Task: estimate the rMS-RPBEl result for HfNbC2 in P-6m2, No. 187.
Answer: volume 13.9 Å³/atom

Q: What does DFT-PBEsol give for Co8B3C in P422, No. 89?
A: The calculated band gap is 0.00 eV.

Q: What does DFT (r2SCAN) give for ZrTa2Nb3 in P4/mmm, No. 123?
A: The volume is 18.8 Å³/atom.

Task: estimate the SCAN result for CsRb2Au3As2 in R-3m, No. 166.
Answer: hole mass (harmonic mean over directions) 0.567 m_e

Q: What does SCAN+rVV10 give for TeSeO4 in Pmc21?
A: The formation energy is -0.99 eV/atom.

Task: estimate the PET-OMat-S (machine-learned potential) result for ordered SrSe0.8Te0.2 in Immm, No. 71 (+1.2% [001] uniaxial strain).
Answer: energy relative to the unstrained cell 0.775 meV/atom and uniaxial stress, positive in tension 0.647 GPa

Q: What does hybrid DFT (HSE06) give for GaVO4 in F-43m (on the lattice of AlVO4)?
A: The calculated band gap is 5.57 eV.

Q: What does DFT-PBEsol give for CsGaTe2 in P42/m, No. 84?
A: The calculated smallest direct gap is 1.531 eV.

Task: estimate the DFT-PBEsol result for LaCoH6 in R-3m, No. 166.
Answer: shear modulus (Hill average) 51.29 GPa, Young's modulus (Hill average) 126.0 GPa, elastic constant C11 165.1 GPa, elastic constant C12 42.16 GPa and elastic constant C13 42.14 GPa

Task: estimate the DFT-PBEsol result for Ga2AlP2Sb in I-4m2, No. 119.
Answer: formation energy -0.30 eV/atom

Q: What does PET-OMat-S (machine-learned potential) give for InNbO4 in Pnc2 (+2.4% biaxial strain in the (001) plane)?
A: The volume is 13.0 Å³/atom.
In experiments on unstrained InNbO4 (P2/c), the volume is 11.96 Å³/atom (diffraction).

Q: What does DFT (r2SCAN) give for half-Heusler ZrIrSb?
A: The formation energy is -1.11 eV/atom.

Task: estimate the DFT (r2SCAN) result for BaCu2O2 in I41/amd, No. 141 (shear strain of +4.5% between the [001] and [100] directions).
Answer: energy relative to the unstrained cell 1.945 meV/atom and shear stress 0.845 GPa

Q: What does DFT (r2SCAN) give for MoCo6Ga in P4/mmm, No. 123?
A: The density of states within about 0.4 eV of the Fermi level is 1.038 states/eV per atom and the highest zone-centre vibration of the computed cell is 283.4 cm⁻¹.

Q: What does SevenNet-0+D3(BJ) (machine-learned potential) give for SrCuO6I in P312, No. 149 (-0.75% [1-100] uniaxial strain)?
A: The lowest optical phonon at the zone centre (negative if imaginary) is 109.6 cm⁻¹.

Task: estimate the r2SCAN+D3(BJ)-ATM result for ordered AlP0.5Sb0.5 in Pmc21, No. 26.
Answer: lowest optical phonon at the zone centre (negative if imaginary) 57.52 cm⁻¹

Q: What does CAM-B3LYP give for InGa2BAs4 in Pmm2, No. 25?
A: The volume is 21.4 Å³/atom.

Q: What does hybrid DFT (HSE06) give for HfTiNbCu in P4mm?
A: The calculated band gap is 0.00 eV.

Task: estimate the DFT-PBEsol result for CaHOF in R3m (+0.8% biaxial strain in the (0001) plane).
Answer: static dielectric constant 5.8

Task: estimate the SevenNet-l3i5 (machine-learned potential) result for V4GeTe8 in F-43m, No. 216.
Answer: formation energy -0.34 eV/atom

Task: estimate the MACE-MPA-0 (machine-learned potential) result for Mn3SnAs in P-4m2, No. 115 (remark: doubtful: it relaxed to a cell whose proportions differ from the given one's by over 8%).
Answer: formation energy 0.21 eV/atom

Task: estimate the hybrid DFT (HSE06) result for CdSiP2 in I-42d (+1% uniaxial strain along [100]) (remark: without LO-TO splitting).
Answer: highest zone-center phonon frequency 489 cm-1

Q: What does DFT-PBEsol give for BaCaAu2Zn2 in P-3m1, No. 164?
A: The formation energy is -0.55 eV/atom.

Task: estimate the r2SCAN+D4 result for Mg2AgInTe4 in I-42m, No. 121.
Answer: hole mass (harmonic mean over directions) 0.334 m_e